Computed values

Task: estimate the BEEF-vdW result for Cu$_6$Pb (R-3m, #166).
Answer: volume 15 A^3/atom

Task: estimate the PET-OMat-S (machine-learned potential) result for Ni2CoTaO6 (R3, No. 146).
Answer: lowest optical phonon frequency at Γ (imaginary shown as negative) 138.1 1/cm

Q: What does PET-OMat-S (machine-learned potential) give for Al2CrTeO8 (Cmmm, No. 65)?
A: The volume is 10 A^3/atom.

Experiment gives VCo3 (P6/mmm) a volume of 11.21 Å³/atom (diffraction).
Task: estimate the r2SCAN result for VCo$_3$ (P6$_3$/mmc, #194).
Answer: volume 10 A^3/atom

Q: What does rev-vdW-DF2 give for Ti$_3$Se$_4$Te$_2$ (C2/m, #12)?
A: The N(E) within ~0.2 eV of E$_F$ is 0.415 states/eV per atom.

Task: estimate the r²SCAN+rVV10 result for Au3Ni5 (I-4m2) (no spin).
Answer: N(E) within ~0.4 eV of E$_F$ 1.836 states/eV per atom and relative energy E$_{rel}$ (FM-initialized state taken as zero) 69.61 meV per Ni atom

Task: estimate the PBEsol result for Fe$_2$Ni$_7$ (P-62m, #189).
Answer: calculated bandgap 0.0 eV

Q: What does HSEsol give for MnAlSbS (R3m, #160) (remark: not the ground state)?
A: The maximum local spin moment is 4.525 μ_B.

Q: What does optB88-vdW give for InAl$_2$C (P6$_3$/mmc, #194)?
A: The N(E) within ~0.2 eV of E$_F$ is 0.136 states/eV per atom.

Q: What does HSE03 give for Ca2Pd2TeSeO12 (C2)?
A: The calculated bandgap is 3.3 eV.

Q: What does LDA give for Ti$_3$Cr$_2$C$_2$N$_3$ (I4mm, #107)?
A: The net magnetic moment μ is 0.3 Bohr magnetons per atom.

Q: What does PBEsol+DMFT give for Fe$_5$Cd (Cmmm, #65)?
A: The largest lasting magnetic moment of any d shell in the paramagnetic regime is 2.117 μ_B and the highest instantaneous on-site magnetic moment of the d electrons is 2.500 μ_B.